Calculated properties

We ran PBEsol on In$_5$P$_3$Sb$_2$ (Cm) (ε$_{biax}$ = +3.6% in the (001) plane) and found that its cell length a is 14.86 Å, its b-axis lattice constant is 4.494 Å, its c is 10.59 Å, its mass per unit volume is 5.068 g/cm³, its ⟨d$_{NN}$⟩ is 2.631 Å and its min. P–1NN distance is 2.556 Å. We ran PBEsol on CaCdZnSb2 (P3m1) (+1% biaxial strain in the (0001) plane) and found that its cell length a is 4.567 Å, its c is 7.374 Å, its mass per unit volume is 5.751 g/cm³, its ⟨d$_{NN}$⟩ is 2.866 Å, its min. Ca–1NN distance is 3.191 Å and its longest Ca bond length in the first coordination shell is 3.204 Å. We ran rev-vdW-DF2 on rhombohedral chromium(III) chloride (R-3) and found that its cell length a is 5.948 Å, its c is 17.10 Å, its mass per unit volume is 3.011 g/cm³ and its ⟨d$_{NN}$⟩ is 2.341 Å. Measurements on it find a = 6 Å (FeCl3 type). Measurements on CrCl3 (hexagonal) find a density of 2.87 g/cm³ (298 K). When In$_2$V$_2$O$_3$S$_3$ (C2) (spin polarization neglected) is calculated with PBE, the cell length a is 10.54 Å, the b-axis lattice constant is 5.805 Å, the c is 6.228 Å, the mass per unit volume is 4.734 g/cm³ and the ⟨d$_{NN}$⟩ is 2.127 Å. We ran PBE on Dy$_2$Co$_7$B$_3$ (P6/mmm) and found that its cell length a is 5.018 Å and its c is 12.74 Å. Experimentally, it has a = 5.046 Å (298 K). When Cs$_2$V$_2$Sb$_2$O$_7$ (P-3m1) is calculated with PBE+U, the cell length a is 6.073 Å and the c is 9.168 Å. When La$_3$Al$_3$N$_2$O$_6$ (Cm) (-1.2% [001] uniaxial strain) is calculated with PBEsol, the cell length a is 12.13 Å, the b-axis lattice constant is 5.859 Å, the c is 7.071 Å, the mass per unit volume is 4.972 g/cm³, the ⟨d$_{NN}$⟩ is 1.912 Å and the min. Al–1NN distance is 1.688 Å. When a sheet of TaAsBr is calculated with PBE, the cell length a is 3.494 Å, the ⟨d$_{NN}$⟩ is 2.623 Å and the height difference Δz between the highest and lowest atoms is 3.447 Å. When ScGaN2 (P3m1) (-2% biaxial strain in the (11-20) plane) is calculated with PBE, the cell length a is 3.357 Å, the c is 5.207 Å, the mass per unit volume is 4.574 g/cm³, the ⟨d$_{NN}$⟩ is 1.988 Å, the min. N–1NN distance is 1.953 Å and the longest N bond length in the first coordination shell is 2.138 Å. When beta-H$_2$NiO$_2$ (at 2 GPa) is calculated with r2SCAN+rVV10, the cell length a is 3.099 Å, the c is 4.353 Å, the mass per unit volume is 4.251 g/cm³, the ⟨d$_{NN}$⟩ is 1.185 Å, the min. Ni–1NN distance is 2.053 Å and the longest Ni bond length in the first coordination shell is 2.053 Å. As measured, H2NiO2 (beta, layered brucite type, P-3m1) at ambient pressure has a = 3.12 Å. As measured, H2NiO2 (β, P-3m1) at ambient pressure has a density of 3.948 g/cm³. When ZrTiTa$_2$Si$_2$ (Amm2) (at 6 GPa) is calculated with r2SCAN, the cell length a is 4.425 Å, the b-axis lattice constant is 3.628 Å, the c is 12.18 Å, the mass per unit volume is 9.465 g/cm³ and the ⟨d$_{NN}$⟩ is 2.583 Å. When AgCu$_5$Sn$_2$ (Pm) (ε$_{biax}$ = +1% in the (100) plane) is calculated with PBEsol, the cell length a is 7.254 Å, the b-axis lattice constant is 4.346 Å, the c is 7.553 Å, the mass per unit volume is 9.336 g/cm³, the ⟨d$_{NN}$⟩ is 2.622 Å and the min. Sn–1NN distance is 2.664 Å.